Simulation summary

B2NP (P3m1); HSE06 hybrid DFT; calculated direct band gap: 1.827 eV
α-PbO2-type SnO2 (Pbcn); HSE06@PBE; calculated direct band gap: 3.068 eV; vs experiment: SnO2 (Pbcn): band gap = 3.74 eV (film, optical transmission)